Calculated properties

According to PBEsol, GaB3P2Sb2 (Cmm2, no. 35) has a formation enthalpy of 0.2 eV atom⁻¹. At the PET-OMat-S (machine-learned potential) level, CaLaAg4 (Imm2, no. 44) shows an average volume per atom of 24 Å^3/atom. According to SevenNet-l3i5 (machine-learned potential), CsIF6 (cesium hexafluoroiodate(V)) (R-3m, no. 166) has an average volume per atom of 20 Å^3/atom. According to optB88-vdW, GaScSeTe2 (R-3m, no. 166) (remark: doubtful: it includes the strain energy of another functional's geometry) has a formation enthalpy of -0.8 eV atom⁻¹. At the PBEsol level, chalcopyrite zinc germanium diarsenide (I-42d, no. 122) shows a lowest optical phonon frequency at Γ (imaginary shown as negative) of 66.37 1/cm, a κ_l,avg (300 K) of 17.50 W/(m·K), a lattice thermal conductivity perpendicular to the c axis at 300 K of 17.05 W/(m·K), a c-axis component of the lattice thermal conductivity tensor at 300 K of 18.39 W/(m·K) and an isotopically pure lattice thermal conductivity κ_pure at 300 K, averaged over x, y and z of 17.96 W/(m·K). In the lab, it shows a thermal conductivity of 0.11 W/(cm K) (300 K) and a thermal conductivity of 11 W/(m K) (300 K). According to r2SCAN, ScZn2BiO6 (R3) has an average volume per atom of 12 Å^3/atom. According to r2SCAN, LiCuSe (F-43m, no. 216) has a harmonic mean of the directional hole effective masses of 0.353 m0. According to EAM (force field), Ti2TaW5 (C2/m) (+1.5% biaxial strain in the (001) plane) has an average volume per atom of 17 Å^3/atom.